DFT results

With DFT (r2SCAN), we obtain for HfMo3C2N2 (R-3m) a mean atomic volume of 11 Å3/atom.
With WC, we obtain for Rb2GeBr2I2 (No. 139) a mean atomic volume of 38 Å3/atom.
Calculations on ordered In0.8Ga0.2As0.2Sb0.8 (No. 44) ((001) in-plane biaxial strain of -0.8%) with DFT (r2SCAN) yield a mean atomic volume of 32 Å3/atom.
Calculations on ordered Ga0.5Al0.5S (No. 140) with DFT (r2SCAN) yield a mean atomic volume of 21 Å3/atom.
With vdW-DF-C09, we obtain for Pd2NiSn (No. 129) a mean atomic volume of 15 Å3/atom.
Calculations on ordered Mg0.4Zn0.6S0.2Se0.8 (No. 160) with hybrid DFT (HSE06) yield a mean atomic volume of 24 Å3/atom.
Calculations on ordered Ba0.75Sr0.25PdTe (No. 5) ((010) in-plane biaxial strain of -0.75%) with MACE-MPA-0 (machine-learned potential) yield a mean atomic volume of 30 Å3/atom.
With PET-OMat-S (machine-learned potential), we obtain for Hf2ZrVO8 (No. 111) a mean atomic volume of 11 Å3/atom.
With DFT (PBEsol), we obtain for Ba4Mg8SnBiAs6 (No. 121) a mean atomic volume of 26 Å3/atom.
With DFT (r2SCAN), we obtain for BaTlO3 (No. 221) a mean atomic volume of 16 Å3/atom.
With EAM (force field), we obtain for Co2PtPd (No. 47) a mean atomic volume of 13 Å3/atom.
With r²SCAN+SOC, we obtain for Y3RuTl3Ge2 (P-62m) a mean atomic volume of 23 Å3/atom.
With hybrid DFT (HSE06), we obtain for Al2TaC2 (No. 71) (under 3 GPa) a mean atomic volume of 12 Å3/atom.
Calculations on Ga2AlPS3 (No. 8) with MACE-MPA-0 (machine-learned potential) yield a mean atomic volume of 22 Å3/atom.
Calculations on titanium (No. 166) with DFT (r2SCAN) yield a mean atomic volume of 17 Å3/atom. As measured, Ti (P63/mmc) has a volume of 17.64 Å³/atom (diffraction).
Calculations on CCl3F3Si (No. 12) with DFT (LDA) yield a mean atomic volume of 18 Å3/atom. Experimentally, it has a volume of 21.24 Å³/atom (diffraction).
With DFT (PBEsol), we obtain for YPd5Al4 (No. 123) (uniaxial strain ε = -0.75% along [100]) a mean atomic volume of 15 Å3/atom.
Calculations on AlSBr (No. 160) with rev-vdW-DF2 yield a mean atomic volume of 25 Å3/atom.
With DFT (PBEsol), we obtain for SrPtAl2 (No. 11) a mean atomic volume of 22 Å3/atom.
Calculations on Zr2V6SiGe3 (C2) with DFT (PBEsol) yield a mean atomic volume of 15 Å3/atom.
Calculations on In4Ga2P5As (No. 156) (uniaxial strain ε = +4.5% along [1-100]) with hybrid DFT (HSE06) yield a mean atomic volume of 25 Å3/atom.
With MACE-MPA-0 (machine-learned potential), we obtain for Cs3RbOCl2 (No. 71) a mean atomic volume of 39 Å3/atom.
With DFT (PBEsol), we obtain for Nb2Ni3Si4 (No. 164) a mean atomic volume of 14 Å3/atom.
Calculations on MoSiC2 (No. 115) (under 2.5 GPa) with AM05 yield a mean atomic volume of 11 Å3/atom.